First-principles data

formula; space group; case; method; cell volume per atom [Å³/atom]; experimental value
MgCdHgSe3; Imm2; -; GGA-PBEsol; 27.7; -
Rb3LuBr5Cl; P1; -; HSE; 40.2; -
TaW₂Ru; C2/m, #12; -; r²SCAN; 15.8; -
YNiAl; P-62m, #189; -; LAK; 18.7; -
ordered Na₀.₅Li₀.₅AuF₄; C2/m, #12; -; SevenNet-0 (machine-learned potential); 15.1; -
Ca₂AuBi; Fm-3m, #225; -2.25% (001) biaxial strain; revTPSS; 25.9; -
Lu₂Si₂O₇; Fd-3m, #227; -; r²SCAN; 9.8; Lu2Si2O7 (C2/m): volume = 12.51 Å³/atom (293 K, diffraction)
ordered Mg₀.₂Cd₀.₄Hg₀.₄Te; R3m, #160; -; GGA-PBEsol; 34.1; -